Simulation summary

Q: What does HSE06 give for Ag12In3Sn (P4/mmm)?
A: The volume is 19 Å³ per atom.

Task: estimate the PBEsol result for Al3SiCP2N (P1).
Answer: volume 15 Å³ per atom

Task: estimate the PBEsol result for Mg2BeZn2Te5 (I-4m2) (uniaxial [110] strain of -2.4%).
Answer: volume 28 Å³ per atom

Q: What does PBEsol give for Al2Se3 (I41md)?
A: The volume is 27 Å³ per atom.
In the lab, Al2Se3 (Cc) shows a volume of 24.63 Å³/atom (diffraction).